Calculated properties

When KNbO$_3$ (space group Amm2) (-2% uniaxial strain along [100]) is calculated with DFT (PBE), the lattice parameter a is 3.904 angstrom, the unit cell dimension b is 5.844 angstrom, the lattice parameter c is 5.889 angstrom, the mass density is 4.449 g/cm^3, the nearest-neighbor distance averaged over all atoms is 2.059 angstrom and the minimum first-shell coordination distance d$_{min}$ of O is 1.862 angstrom. As measured, KNbO3 (perovskite, Amm2) has a = 4.007 Å (on the paper's own axes). As measured, unstrained KNbO3 (Amm2) has a density of 4630 kg/m³, or 4.63 g/cm³ (single crystal). When hcp Tl (+0.5% biaxial strain in the (0001) plane) is calculated with DFT (r2SCAN) (remark: doubtful: the k-mesh, or the interpolation on it, may be too coarse), the volume is 30.4 A^3/atom. When unstrained Tl (P63/mmc) is measured, the volume is 28.57 Å³/atom (297 K, diffraction). We ran PBE+U on Eu$_2$PtCu$_2$Si$_5$ (space group Ibam) and found that its magnetization M is 1.40 μ_B/atom. When Na2PdI6 (space group #139) is calculated with MACE-MPA-0 (machine-learned potential) (remark: doubtful: it relaxed to a cell whose proportions differ from the given one's by over 8%), the ΔH$_f$ is -0.70 eV/atom. When Ge$_2$ZrTiO$_6$ (space group P4mm) is calculated with SevenNet-l3i5 (machine-learned potential), the softest optical mode frequency at q = 0 (negative if unstable) is -159.7 cm^-1. We ran Stillinger-Weber (force field) on CdZn$_3$S$_3$Se (space group Cm) and found that its incompressibility is 81 GPa. We ran SevenNet-0 (machine-learned potential) on HfSiO4 (space group C2) and found that its volume is 23.4 A^3/atom. In the lab, HfSiO4 (I41/amd) shows a volume of 10.73 Å³/atom (diffraction). When a two-dimensional structure of Al4TeSSe2 is calculated with DFT (PBEsol) (remark: without LO-TO splitting), the highest Γ-point phonon frequency is 455 cm^-1. When ZnGeN2 (space group R3m) is calculated with DFT (PBEsol) (remark: without LO-TO splitting), the highest Γ-point phonon frequency is 766 cm^-1. Experimentally, ZnGeN2 (Pna21) has a highest zone-centre phonon of 785.9 cm⁻¹ (single crystal, polarized micro-Raman). When V7Ru6C8 (space group P6/m) is calculated with DFT (PBE), the ΔH$_f$ is 0.15 eV/atom. When ordered InTe0.125S0.125Se0.75 (space group R3m, no. 160) (biaxial ε∥ = -2%, (0001) plane) is calculated with HSE06@PBE, the theoretical minimum vertical band gap is 1.306 eV. When ordered In$_{0.5}$Ga$_{0.5}$Se (space group R3m) (+2.4% uniaxial strain along [11-20]) is calculated with SevenNet-l3i5+D3(BJ) (machine-learned potential), the strain energy is 2.247 meV atom⁻¹ and the tension-positive uniaxial stress is 1.109 GPa. We ran SevenNet-l3i5 (machine-learned potential) on ordered Hf$_{0.5}$Ti$_{0.5}$O$_2$ (space group P2$_1$/c) and found that its total energy with respect to the P4/mmm structure is -175.8 meV atom⁻¹. We ran DFT (PBE) on KAuSeO$_6$ (space group P312) (at 12 GPa) and found that its volume is 12.9 A^3/atom. When LiMoN$_2$ (space group R$\bar{3}$m) is calculated with DFT (r2SCAN), the mass density is 5.646 g/cm^3, the nearest-neighbor distance averaged over all atoms is 2.100 angstrom, the lattice parameter a is 2.952 angstrom, the lattice parameter c is 15.31 angstrom and the avg. NN distance at the N site (6 neighbors) is 2.130 angstrom. When diamond cubic Sn is calculated with DFT (LDA), the volume is 33.0 A^3/atom. In the lab, it shows a volume of 34.19 Å³/atom (diffraction).